orthorhombic Gd3Pd4As4 (No. 47) / PBE+U / maximum local spin moment: 6.920 μ_B
rhombohedral La4Hf3O12 (No. 148) / DFT-PBE / mass density: 8.096 g/cm3 / nearest-neighbor distance averaged over all atoms: 2.144 Å / unit cell dimension a: 5.817 Å / unit cell dimension c: 26.94 Å / average Hf-site bond length (6 nearest neighbors): 2.098 Å
SnGeRhVTe6, two-dimensional (2D) nanosheet, strained +4.8% along both in-plane axes / PW91 / net magnetization: 0.20 μB/atom
full-Heusler LiIrGa2, (001) biaxial strain, ε = +1.5% / DFT-PBEsol / cell volume per atom: 13.8 Å3/atom [experiment: unstrained LiIrGa2 (Fm-3m): volume 13.53 Å³/atom (diffraction)]
rhombohedral MgZn5O6 (No. 146) / MACE-MPA-0 (machine-learned potential) / bulk modulus B: 129 GPa
SnSb7 (R3m) / DFT-PBE / unit cell dimension a: 8.668 Å / unit cell dimension c: 11.66 Å / mass density: 6.373 g/cm3 / nearest-neighbor distance averaged over all atoms: 2.935 Å / minimum first-shell distance around Sb: 2.922 Å / longest Sb–neighbour distance in the first coordination sphere: 3.452 Å
Zn4S3Te (P3m1) / MACE-MPA-0 (machine-learned potential) / isotropic shear modulus μ (Hill approximation): 24.20 GPa / modulus of elasticity (Hill average): 63.65 GPa / elastic stiffness constant C11: 88.36 GPa / elastic stiffness constant C12: 43.16 GPa / elastic stiffness constant C13: 34.47 GPa / elastic stiffness constant C33: 116.7 GPa
InScAsCl (R3m), on the lattice of InGaAsCl / DFT-r2SCAN / calculated energy gap: 0.70 eV
SnSi3O8 (R3m) / DFT-PBEsol / cell volume per atom: 19.5 Å3/atom
ZrTi3Te4P2, two-dimensional (2D) nanosheet / DFT-PBEsol / unit cell dimension a: 3.635 Å / unit-cell parameter b: 6.303 Å / nearest-neighbor distance averaged over all atoms: 2.595 Å / height difference Δz between the highest and lowest atoms: 6.415 Å / minimum first-shell distance around Ti: 2.439 Å / longest Ti–neighbour distance in the first coordination sphere: 2.809 Å
alpha-CsPbBr3, under +3% shear between [110] and [001] / CHGNet 0.3.0+D3(BJ) (machine-learned potential) / ΔE vs. the undeformed cell: 0.111 meV per atom / σ_shear: 0.031 GPa
Heusler MnNi2Sb (Fm-3m) / DFT-r2SCAN / DOS near E_F (about ±0.2 eV): 0.496 states/eV per atom / average v_F: 4.893 10⁵ m/s / near-E_F spin polarization: -14.26 % / isotropic shear modulus μ (Hill approximation): 28.00 GPa / modulus of elasticity (Hill average): 79.08 GPa / elastic stiffness constant C11: 154.4 GPa
Ti3AlC2 MAX phase, (0001) biaxial strain, ε = -1% / DFT-PBEsol / ΔE vs. the undeformed cell: 3.375 meV per atom / direction-averaged in-plane stress σ_ip (positive for tension): -4.331 GPa
monoclinic TiNb2TaC4 (No. 10) / DFT-r2SCAN / DOS near E_F (about ±0.2 eV): 0.335 states/eV per atom
trigonal Hf3Nb3Al6C10 (No. 164) / DFT-PBEsol / cell volume per atom: 11.4 Å3/atom
rhombohedral SnSi7 (No. 160), (0001) biaxial strain, ε = +2% / DFT-PBE / cell volume per atom: 22.8 Å3/atom
tetragonal Pt2Cu (No. 139) / RPBE (remark: doubtful: it includes the strain energy of another functional's geometry) / ΔE_f: -0.08 eV per atom
α-HFeO2, (010) biaxial strain, ε = +2% / DFT-PBE / cell volume per atom: 9.1 Å3/atom [experiment: unstrained HFeO2 (Pnma): volume 8.55 Å³/atom (298 K, diffraction)]
orthorhombic BaTiO2S (No. 25), (010) biaxial strain, ε = -0.8% / DFT-PBEsol / ΔE vs. the undeformed cell: 1.430 meV per atom / direction-averaged in-plane stress σ_ip (positive for tension): -1.560 GPa
Ba2ZrPbO6 (Fm-3m) / DFT-PBE (remark: doubtful) / hole effective mass m_h* harmonically averaged over directions: 1.238 m_0
tetragonal LaLuAl2O6 (No. 123), 1.5 GPa / DFT-PBE / relative volume change: -0.744 %
rhombohedral Rb4Au7Sn2 (No. 166) / PET-OMat-S (machine-learned potential) / cell volume per atom: 31.8 Å3/atom [experiment: volume 29.88 Å³/atom (diffraction)]
cubic Mn3AlC (No. 221), 5 GPa / DFT-r2SCAN / DOS near E_F (about ±0.2 eV): 0.572 states/eV per atom / near-E_F spin polarization: -36.70 % / maximum local spin moment: 3.121 μ_B [experiment: Mn3AlC (perovskite type, Pm-3m) at ambient pressure: ordered moment 1.25 μB (for Mn)]
orthorhombic Sn2GeSiO8 (No. 47) / rigid-ion Morse (force field) / cell volume per atom: 10.4 Å3/atom
marcasite-type OsP2, -2% [100] uniaxial strain / DFT-r2SCAN / calculated energy gap: 0.86 eV [experiment: unstrained OsP2 (Pnnm): optical gap 1.2 eV (ceramic, 298 K, approximate, sintered sample, diffuse reflectance)]
hexagonal Ba3ReH7 (No. 194) / DFT-PBEsol / cell volume per atom: 17.8 Å3/atom
trigonal NbMoSSe3 (No. 156) / rSCAN / DOS near E_F (about ±0.2 eV): 0.465 states/eV per atom
trigonal Cu2GaScO4 (No. 164) / DFT-PBEsol / ΔE_f: -1.90 eV per atom
tetragonal MgZn3O4 (No. 121) / DFT-PBEsol / cell volume per atom: 11.8 Å3/atom
trigonal ZnSiN2 (No. 156), uniaxially strained by +1% along [0001], zero transverse strain / DFT-PBEsol / ΔE vs. the undeformed cell: 1.213 meV per atom / longitudinal stress in uniaxial tension (+) or compression (−): 3.871 GPa
Fe3Co2Pt (Cmmm) / DFT-PBE / ΔE_f: -0.06 eV per atom
tetragonal Sn2InTaO6 (No. 123) / DFT-PBE (remark: without LO-TO splitting) / top zone-centre optical mode: 739 cm-1